Calculated properties

With GGA-PBE, we obtain for Hf2Pt2S7Se (space group Cm) a volume per atom of 22.0 Å³ per atom.
Calculations on MnFeAl2Sn2 (space group P-4m2) (-1.2% biaxial strain in the (001) plane) with AM05 yield a volume per atom of 16.3 Å³ per atom.
With PET-OMat-S (machine-learned potential), we obtain for CuPt-ordered AsIn2Sb (space group R3m, no. 160) (+1.2% biaxial strain in the (0001) plane) a volume per atom of 33.7 Å³ per atom.
With rVV10, we obtain for monoclinic PdSSe (space group P21/c, no. 14) (+0.5% uniaxial strain along [001]) a volume per atom of 21.4 Å³ per atom.
With GGA-PBE, we obtain for MnP-type IrSi (space group Pnma, no. 62) a volume per atom of 14.4 Å³ per atom. In experiments on IrSi (Pnma), the volume is 13.99 Å³/atom (diffraction).
Calculations on orthorhombic BiK4O5Sb (space group Amm2, no. 38) with rev-vdW-DF2 yield a volume per atom of 21.7 Å³ per atom.
With r²SCAN, we obtain for B2 PtZr a volume per atom of 18.7 Å³ per atom. As measured, PtZr (Pm-3m) has a volume of 18.13 Å³/atom (diffraction).
With MACE-MPA-0 (machine-learned potential), we obtain for trigonal CdS5SeZn5 (space group P3m1, no. 156) (-2% biaxial strain in the (11-20) plane) a volume per atom of 21.3 Å³ per atom.
With WC, we obtain for SrBaZr2O6 (space group P4/mmm) a volume per atom of 14.4 Å³ per atom.
With GGA-PBEsol, we obtain for hessite (Ag2Te) a volume per atom of 21.8 Å³ per atom. In the lab, it shows a volume of 22.56 Å³/atom (297 K, diffraction).
With GGA-PBE, we obtain for trigonal MgSSeZn (space group P3m1, no. 156) (+3% biaxial strain in the (0001) plane) a volume per atom of 24.3 Å³ per atom.
With rigid-ion Morse (force field), we obtain for rhombohedral Mg2O5Zn3 (space group R-3m, no. 166) (at 6 GPa) a volume per atom of 9.0 Å³ per atom.
With r²SCAN, we obtain for tetragonal Ag2GeS4Zn (space group I-42m, no. 121) a volume per atom of 21.4 Å³ per atom.
With r²SCAN, we obtain for orthorhombic Ge2PbSn (space group Pmm2, no. 25) a volume per atom of 30.3 Å³ per atom.
With GGA-PBEsol, we obtain for monoclinic AlAsIn2N2 (space group Pm, no. 6) (+1.6% biaxial strain in the (010) plane) a volume per atom of 17.2 Å³ per atom.
Calculations on O2Ti-II with GGA-PBE yield a volume per atom of 10.5 Å³ per atom. As measured, O2Ti (P42/mnm) has a volume of 10.41 Å³/atom (diffraction).